TiCuInCl₆ in P312 / BEEF-vdW / calculated direct band gap: 0.525 eV
Al₁₅La₃Si₅O₃₇ in Cc / SCAN+rVV10 / calculated direct band gap: 4.889 eV
MgZn2S3 in P-3m1 / HSEsol / calculated direct band gap: 1.418 eV
stannite InMn₂CuSe₄, -0.5% uniaxial strain along [110] / PBEsol / calculated direct band gap: 0.823 eV
Sc₄Ba₃O₉ in R3̄ / evGW0@r2SCAN / calculated direct band gap: 5.777 eV
cesium hexafluorotantalate(V) in R3̄m / OFR2 / calculated direct band gap: 6.560 eV
CdPb₆S₇ in I4/mmm, +0.5% biaxial strain in the (001) plane / HSE06 / calculated direct band gap: 1.267 eV
SrPtCl6 in R-3m / DD-PBE0 / calculated direct band gap: 3.416 eV
Pb2SnZrO6 in P4/mmm / rSCAN / calculated direct band gap: 2.911 eV
BiBaTe₂F in C2/m / SCAN0 / calculated direct band gap: 1.949 eV
RhTeCl in C2/m, +2.4% shear strain between [001] and [010] / HLE17 / calculated direct band gap: 1.219 eV [experimental value: unstrained RhTeCl (C2/m): band gap = 0.7 eV (295 K, transmission EELS excitation onset)]
ordered Mo₀.₅W₀.₅O₃ in P4mm, -2.4% uniaxial strain along [110] / mBJ+SOC / calculated direct band gap: 1.066 eV
AlAg₂NaCl₆ in Fm3̄m / HSE06 / calculated direct band gap: 3.129 eV
cubic dimagnesium germanide / HSE06 / calculated direct band gap: 1.737 eV [experimental value: smallest direct gap = 1.6 eV (fluorite, Γ15 to Γ1 transition, from optical spectra)]
SnPbS₂ in Amm2, -1% biaxial strain in the (001) plane / RS-DDH / calculated direct band gap: 1.066 eV
Hf2Te3SeCl4 in Cm, on the lattice of Hf2Te3SCl4 / HSEsol / calculated direct band gap: 1.238 eV